* RhPt2Cd (space group C2/m): DFT-r2SCAN a-axis lattice constant 5.627 angstrom, b-axis lattice constant 7.907 angstrom, cell parameter along the c axis 2.804 angstrom, ρ 16.12 g/cm³, avg. NN distance rNN 2.798 angstrom, average distance between Cd and its 12 nearest neighbours 2.804 angstrom
* ScZrW4 (space group F-43m): DFT-PBEsol electrical resistivity at 300 K 18.4 μΩ-cm
* BaScTe2F (space group P4/mmm): DFT-HSE06 calculated bandgap energy 0.90 eV
* CsIrTe2 (space group R-3m), +2.25% uniaxial strain along [0001], other dimensions held: r2SCAN+D3(BJ)-ATM (remark: without LO-TO splitting) ω_max(Γ) 172 cm^-1
* Hg3BiClI2 (space group Pm): SCAN+rVV10 mean atomic volume 35.9 Å³ per atom
* Sc2HfIn3 (space group P4/mmm): DFT-r2SCAN average DOS within approximately ±0.2 eV of the Fermi level 0.862 states/eV per atom, direction-averaged Drude plasma frequency 3.810 eV, Drude plasma frequency for light polarized in the basal plane 4.137 eV, ωp ∥ c 3.053 eV, direction-averaged resistivity scaling figure of merit (ρ0λ) 15.32 10⁻¹⁶ Ω m², basal-plane resistivity scaling figure of merit (ρ0λ) 12.84 10⁻¹⁶ Ω m²
* In2Al5As7 (space group I-4m2): DFT-HSE06 calculated bandgap energy 1.89 eV
* MgCdGe2As4 (space group I-4): DFT-PBEsol elastic tensor component C33 73.92 GPa, elastic tensor component C44 36.82 GPa, νH 0.303, polycrystalline longitudinal sound velocity 4.397 km s⁻¹, speed of sound (shear waves, polycrystal) 2.339 km s⁻¹, Debye temperature ΘD from the average sound velocity 267.0 K
* lanthanum lutetium oxide (LaLuO3) (space group Pnma), +1% uniaxial strain along [100]: HSEsol calculated smallest direct gap 6.236 eV; vs measured: LaLuO3 (Pnma): optical gap = 5.6 eV (at an unstated temperature, on a single crystal)
* lanthanum scandium oxide (LaScO3) (space group P63/mmc): r2SCANh calculated smallest direct gap 4.732 eV; vs measured: LaScO3 (Pnma): band gap = 6.0 eV (onset of optical conductivity)
* Sn3Ge2 (space group Imm2), at 0.5 GPa: PET-OMat-S (machine-learned potential) (remark: without LO-TO splitting) ω_max(Γ) 222 cm^-1
* Hf2V3Co (space group R-3m): HSEsol+SOC calculated bandgap energy 0.00 eV